{"formula": "Pb3Fe2Mn4Ge3", "sg": "Pmma", "case": "2/2 superlattice", "xc": "DFT (r2SCAN)", "magnetization M [μ_B/atom]": 1.2}
{"formula": "ordered Hf0.5Zr0.5O2", "sg": "Pm", "case": "3/3 superlattice", "xc": "RS-DDH+SOC", "computed band gap Eg [eV]": 5.6}
{"formula": "Ru2CaSiGe", "sg": "I4mm", "xc": "SevenNet-l3i5 (machine-learned potential)", "enthalpy of formation [eV/atom]": -0.6}
{"formula": "Al2Ni3Ta", "sg": "P4/mmm", "xc": "r2SCAN-L", "remark": "doubtful: it includes the strain energy of another functional's geometry", "enthalpy of formation [eV/atom]": -0.5}
{"formula": "GaNi4FeMnSi", "sg": "P4/mmm", "case": "1/1 superlattice", "xc": "HSEsol", "computed band gap Eg [eV]": 0.0}
{"formula": "Ga2CoMgSr", "sg": "P4/mmm", "xc": "DFT (r2SCAN)", "remark": "doubtful", "Debye temperature ΘD from the average sound velocity [K]": 327.2}
{"formula": "low cristobalite (SiO2)", "xc": "PET-OMat-S+D3(BJ) (machine-learned potential)", "average volume per atom [A^3/atom]": 14, "expt.": "volume = 14.40 Å³/atom (338 K, diffraction)"}
{"formula": "CdHgC2N4", "sg": "R-3m", "case": "2 + 2 superlattice", "xc": "DFT-PBEsol", "enthalpy of formation [eV/atom]": 0.3}